| Formula | Space group | Case | Theory | V/N [Å³/atom] | lab value |
|---|---|---|---|---|---|
| orthorhombic La4Se3O4 | Amm2 | - | PBEsol | 20.4 | volume = 21.19 Å³/atom (diffraction) |
| white tin (tin) | - | +1.5% [100] uniaxial strain | r2SCAN+rVV10 | 27.3 | unstrained Sn (I41/amd): volume = 27.06 Å³/atom (298 K, diffraction) |
| tetragonal ordered Zr2Ge0.5Si0.5 | I422 | - | r2SCAN | 19.7 | - |
| AuBr3 | R-3m | - | PET-OMAD-S (machine-learned potential) | 29.5 | AuBr3 (P21/c): volume = 30.66 Å³/atom (diffraction) |
| orthorhombic SrCaZnBi2 | Cmc21 | - | r2SCAN+D3(BJ)-ATM | 30.8 | - |
| half-Heusler TiPtGe | F-43m | - | HSE12s | 17.3 | - |
| SbTe3 | P4/mmm | - | N12 | 30.8 | - |
| trigonal CsPdO6Br | P312 | - | r2SCAN | 16.5 | - |
| cubic NbCoSi | F-43m | - | LDA | 14.1 | - |
| tetragonal Na2TlPSe4 | I-42m | P = 6 GPa | HSE06 | 23.7 | - |
| trigonal LaCuS2 | P3m1 | P = 2 GPa | r2SCAN | 22.1 | LaCuS2 (P21/c) at ambient pressure: volume = 20.86 Å³/atom (diffraction) |
| orthorhombic PbGe2Si5 | Pmm2 | - | HSE06 | 22.8 | - |
| Sr2Pd | I4/mcm | - | PBEsol | 32.0 | - |
| trigonal ordered Cd0.75Mg0.25Se0.75Te0.25 | P3m1 | - | LDA | 28.4 | - |
| tetragonal KRbRuO2Cl4 | I-4m2 | - | MACE-MPA-0 (machine-learned potential) | 29.0 | - |
| trigonal CoPdAg2In | P3m1 | +1.6% isotropic strain within the (0001) plane | r2SCAN+rVV10 | 18.2 | - |
| TiTa2W3 | Cmm2 | - | r2SCAN+SOC | 16.7 | - |
| rhombohedral BeCd3S2Se2 | R3m | -0.5% isotropic strain within the (10-10) plane | r2SCAN+rVV10 | 23.7 | - |
| β-gallium(III) selenide | - | - | PBEsol | 24.3 | volume = 24.56 Å³/atom (diffraction) |
| trigonal Hf2SnS3Se3 | P3m1 | +1.5% isotropic strain within the (0001) plane | vdW-DF-C09 | 23.4 | - |
| tetragonal ordered AgIn0.5Ga0.5Te2 | I-4 | P = 2 GPa | HSE06 | 31.2 | - |
| rhombohedral Sr2CuZn | R3m | - | LDA | 29.9 | - |
| tetragonal VAu4 | I4/mmm | -1.5% isotropic strain within the (001) plane | HSE06 | 16.5 | - |
| hexagonal Ti6CuTe2 | P-62m | - | PBEsol | 17.1 | - |